CoKO2 in P4/nmm, tetragonal / r2SCAN+U / ρ 3.78 g/cm^3 / energy relative to competing phases -32 meV atom⁻¹; vs experiment: density = 3.65 g/cm³ (tetragonal, powder, directly measured, not X-ray density)
Hg2Mo3I8 in P-1 / r2SCAN+rVV10 / average volume per atom 35.5 Å3/atom
Na3Ca2SbO6 in Fddd / r²SCAN / average volume per atom 12.8 Å3/atom
Pd5BiS2 in I4/mmm / r2SCAN+rVV10 / bulk modulus K 55 GPa
AlLiSb2Zn in P-4m2, tetragonal / HSE06 / magnetic moment per atom 0.00 μB per atom
strontium indium sulfide in Cccm, orthorhombic / r²SCAN / magnetic moment per atom 0.00 μB per atom
Ca2Hf7O16 in R-3 / r²SCAN / elongation of the equilibrium crystal shape 1.19 / particle flatness (Wulff model) 1 / Wulff area fraction of the main facet family 80 % / weighted surface energy of the Wulff shape 1.13 J/m2 / formation energy at a particle size of 5 nm -3.618 eV/atom / equilibrium crystal shape (ECS) sphericity Ψ 0.85
As2CsPd2 in Cmcm, orthorhombic / r²SCAN / bulk modulus K 36 GPa
CaNb2O4 (130) surface in Cmcm, orthorhombic / r²SCAN / surface energy per unit area 1.30 J/m2
Zr28Ti8TlIn7Pb6C20Bi6Te in Cm / r²SCAN / computed band gap 0.00 eV
calcium hafnate in Cmcm, orthorhombic / r²SCAN / ρ 7.12 g/cm^3 / E_coh per atom 6.98 eV/atom
CeO7V2 (100) surface in Pa-3, cubic, on: anion / r2SCAN+U / H adsorption energy at an anion site -1.07 eV
Mg2ZnBeTe4 in Pmn21, carriers: holes / HSE06 with spin-orbit coupling where it matters, at 300 K / m*_DOS,h (HSE06) 0.58 m_e
ErNi15O56ThY15 in R-3m, rhombohedral / r2SCAN+U (remark: 4f moments left out) / magnetic moment per atom 0.00 μB per atom
BeRh2S4 in Fd-3m / r²SCAN / heat of formation -0.73 eV/atom
Gd15O24Pb in P1, triclinic / r²SCAN / heat of formation -3.55 eV/atom
Al2GePd2 in P-3m1, trigonal / r²SCAN / heat of formation -0.57 eV/atom
Li16Zn8Al16Se37S2 in P1, neutral Zn vacancy, Zn-rich / r2SCAN+rVV10 / defect formation enthalpy ΔH_f 0.25 eV
AgS6Ti3 (0001) surface in P-31m, trigonal / r²SCAN / WF 4.16 eV
Mo2GaN in P63/mmc / PBEsol / heat of formation -0.27 eV/atom
CrFe2La3O9 in I212121, orthorhombic / r2SCAN+U / ρ 6.66 g/cm^3 / energy relative to competing phases 8 meV atom⁻¹
CaB4O7 in Pmn21 / G0W0 with the Bethe-Salpeter equation (from r2SCAN) (remark: estimated for the indirect exciton, with the direct one at 9.74 eV) / computed G0W0+BSE optical gap 9.36 eV
lanthanum scandate in P63/mmc, hexagonal / HSE06 / computed direct band gap 5.02 eV / computed E_g (with SOC) 4.91 eV / ρ 5.14 g/cm^3 / energy relative to competing phases 87 meV atom⁻¹; vs experiment: LaScO3 (Pnma): band gap = 6.0 eV (onset of optical conductivity); LaScO3 (perovskite, Pnma): density = 5.786 g/cm³ (from unit-cell volume)
Mn4NiSb2 in I4/mcm / r²SCAN / ρ 6.85 g/cm^3 / energy relative to competing phases 44 meV atom⁻¹ / E_coh per atom 3.43 eV/atom / DOS(E_F) 0.19 per eV per atom